First-principles data

| Crystal | Space group | Case | Method | Remark | V/N [Å³/atom] | measured |
|---|---|---|---|---|---|---|
| defect chalcopyrite cadmium gallium selenide | I-4 | +1% (110) biaxial strain | SevenNet-l3i5+D3(BJ) (machine-learned potential) | - | 26 | unstrained CdGa2Se4 (I-4): volume 25.28 Å³/atom (diffraction) |
| FeOCl-type titanium nitride bromide | - | - | vdW-DF-C09 | - | 18 | volume 18.26 Å³/atom (diffraction) |
| lutetium oxysulfide | P-3m1 | - | SevenNet-0 (machine-learned potential) | - | 15 | - |
| ZnIn6SnN8 | P3m1 | - | SevenNet-0 (machine-learned potential) | - | 16 | - |
| Mo<sub>6</sub>PbS<sub>8</sub> Chevrel phase | - | - | LDA | - | 18 | volume 18.63 Å³/atom (diffraction) |
| In2GaAs3 | I-4m2 | -3% biaxial strain in the (001) plane | PET-OMAD-S (machine-learned potential) | - | 26 | - |
| Sn<sub>3</sub>SSe<sub>2</sub> | P-3m1 | - | PBEsol | - | 25 | - |
| Cu3Au-type TaIr<sub>3</sub> | - | - | PBEsol | - | 15 | volume 14.67 Å³/atom (diffraction) |
| Ag<sub>2</sub>InGaTe<sub>4</sub> | C2 | - | PBE | - | 33 | - |
| Ca2CdZnO4 | P4/mmm | - | SevenNet-l3i5 (machine-learned potential) | - | 13 | - |
| cadmium ferrite | I4<sub>1</sub>/amd | - | r2SCAN | - | 12 | - |
| Sc<sub>2</sub>AlN<sub>3</sub> | Immm | -0.5% (001) biaxial strain | MS2 | - | 10 | - |
| AgMnVO<sub>5</sub> | Pmn2<sub>1</sub> | - | PBE+U | - | 14 | - |
| MoVP2I2 | P-6m2 | at 1.5 GPa | LDA | doubtful | 20 | - |
| HgSnN2 | R3m | -2.4% uniaxial strain along [11-20] | revPBE | - | 17 | - |
| W<sub>2</sub>Ti<sub>2</sub>Si<sub>3</sub>Ge | Pmm2 | +2% (010) biaxial strain | revPBE | - | 16 | - |
| cubic strontium stannate | - | under 5 GPa | PET-OMat-S (machine-learned potential) | - | 13 | SrSnO3 (Pnma) at ambient pressure: volume 13.07 Å³/atom (diffraction) |
| Al<sub>2</sub>Ni<sub>3</sub>P | R-3m | - | PET-OMat-S (machine-learned potential) | - | 12 | - |
| anatase hafnium oxide | - | - | MS2 | - | 14 | HfO2 (P21/c): volume 11.53 Å³/atom (diffraction) |
| ZrMo<sub>2</sub> Laves phase | - | - | PBEsol | - | 18 | volume 18.36 Å³/atom (diffraction) |
| La<sub>4</sub>Y<sub>2</sub>O<sub>9</sub> | C2/m | -2.25% (100) biaxial strain | PBEsol | - | 15 | - |
| Sn<sub>2</sub>Ge<sub>3</sub>Si<sub>7</sub> | P3m1 | - | rSCAN | - | 23 | - |
| In<sub>2</sub>Ga<sub>2</sub>AlP<sub>5</sub> | Cm | +2% (010) biaxial strain | PBEsol | - | 23 | - |
| ScHf<sub>3</sub> | P6<sub>3</sub>/mmc | -1.6% uniaxial strain parallel to [0001] | PBE | - | 22 | - |